DFT results

[r2SCAN+rVV10] BiNaSe2 in I41/amd: volume = 25.9 Å3/atom
[r²SCAN] Rb2UO4 in I4/mmm: static dielectric constant ε0 = 11.2
[HSE06] Rb2SiO3 in Cmcm: theoretical minimum direct energy gap = 5.40 eV
[r2SCAN+rVV10] CILu in C2/m: volumetric mass density = 7.57 g/cc, decomposition energy (negative if stable) = 3 meV per atom, atomisation energy per atom = 5.56 eV/atom, DOS(EF) = 0.32 per eV per atom
[r2SCAN, for the best-conducting or the mean polarisation] MoO6Re in Fm-3m: lowest plasmon energy for the most conductive or the average polarisation = 1.78 eV
[rev-vdW-DF2] F4Li2Zn in Cmmm: magnetic moment per atom = 0.00 Bohr magnetons per atom
[r2SCAN+D4] antimony(III) oxide fluoride (SbOF) in Ama2: volume = 16.6 Å3/atom [experiment: SbOF (Pnma): volume = 16.62 Å³/atom (diffraction)]
[r²SCAN] barium magnesium tetrafluoride (BaMgF4) in Cmc21: clamped-ion dielectric permittivity ε(∞) = 2.23, min ω_opt(Γ) = 55 1/cm, ω_max(Γ) with LO–TO splitting = 569 1/cm, mean wavenumber of the polar vibrational modes = 80 1/cm
[r2SCAN+rVV10] caesium dibromochloride (CsBr2Cl) in P4/mmm: enthalpy of formation = -1.13 eV/atom
[DD-RSH-CAM with spin-orbit coupling] Sn3AsBr3 in R3m: theoretical energy band gap = 0.96 eV
[HSE06] Ag4Sb2Sr in R-3m: theoretical energy band gap = 0.00 eV
[HSE06] BiCl4O4Y3 in Pmm2: theoretical energy band gap = 5.25 eV
[r2SCAN with the coupling to phonons] Be2Rh3 in I4/mmm: r2SCAN Sommerfeld coefficient = 15.04 mJ/(mol K²)
[r2SCAN+rVV10] Ta3SeS5 in P31m: solar absorptance αs (flat surface) = 55 %, plasmonic figure of merit −ε′/ε″ at 633 nm = 0.24, R at 633 nm = 47 %
[r²SCAN] Al2Mg3O18Si6 in Cccm (remark: without LO-TO splitting): highest-frequency Γ mode without LO–TO splitting = 1187 1/cm
[r²SCAN] C2ScTa in R-3m: volumetric mass density = 8.87 g/cc, atomisation energy per atom = 7.63 eV/atom, DOS(EF) = 0.12 per eV per atom
[r2SCAN, of the electrons alone] plumbous iodide (PbI2) in Pmma: optical anisotropy Δn = 0.266, refractive index n = 2.391 [experiment: PbI2 (P-3m1): refractive index = 2.7]
[r²SCAN] LiCoAs in Pnma: largest atom-resolved magnetic moment = 0.75 μ_B, Js = 0.00 T, magnitude of the spin polarisation of the Fermi-level density of states = 0.0 %, FM stabilisation energy against the most favourable competing order = -6 meV per magnetic atom
[PBEsol with the coupling to phonons] CdIn3Sb4 in P-43m: Sommerfeld coefficient = 9.22 mJ/(mol K²)
[r2SCAN with the coupling to phonons] Be5Ca4NaSi5 in P-6m2: r2SCAN Sommerfeld coefficient = 10.02 mJ/(mol K²)
[r²SCAN] L12 LaPb3 in Pm-3m: volume = 30.3 Å3/atom [experiment: volume = 30.16 Å³/atom (diffraction)]
[HSE06+D3] BiInSe3 in P21/m: theoretical energy band gap = 0.80 eV [experiment: BiInSe3 (alloy, R-3m): band gap = 0.85 eV (film, optical)]
[r²SCAN] AlLiLu2 in Fm-3m: electrical resistivity due to phonon scattering at 300 K in the direction of highest conductivity, calculated with r²SCAN = 39.03 μΩ-cm, resistivity anisotropy ρ_max/ρ_min (r2SCAN) = 1, phonon contribution to the electrical resistivity at 77 K (Ziman formula) = 6.27 μΩ-cm, temperature coefficient of the phonon-limited resistivity at 300 K in r2SCAN = 0.37 % per K, τ_Drude (300 K, r2SCAN) = 22.8 fs, plasma energy ħω_p (r2SCAN) = 2.34 eV
[r2SCAN, of the electrons alone, at long wavelengths] Cs3GaWO6 in P-1: refractive index n = 1.604, optical anisotropy Δn = 0.035
[HSE06] Ruddlesden-Popper distrontium titanate: magnetic moment per atom = 0.00 Bohr magnetons per atom
[r²SCAN] CaSi4Sr in P-3m1: theoretical energy band gap = 0.00 eV
[PBEsol] BaMg2Se3 in Cc: enthalpy of formation = -1.44 eV/atom
[r2SCAN+rVV10] monoclinic BaBiO3 in C2/m: volume = 16.4 Å3/atom [experiment: volume = 16.35 Å³/atom (diffraction)]
[HSE06] caesium lead fluoride (CsPbF3) in R3c: theoretical minimum direct energy gap = 4.76 eV
[r²SCAN] ErGa3 in Pm-3m: enthalpy of formation = -0.54 eV/atom [experiment: formation enthalpy = -206.4 kJ/mol (high-temperature direct synthesis calorimetry)]
[HSE06] TlBF4 in I41/amd: theoretical minimum direct energy gap = 7.22 eV, volumetric mass density = 4.96 g/cc, decomposition energy (negative if stable) = 8 meV per atom
[r²SCAN] elpasolite CoCs2F6K: volume = 17.5 Å3/atom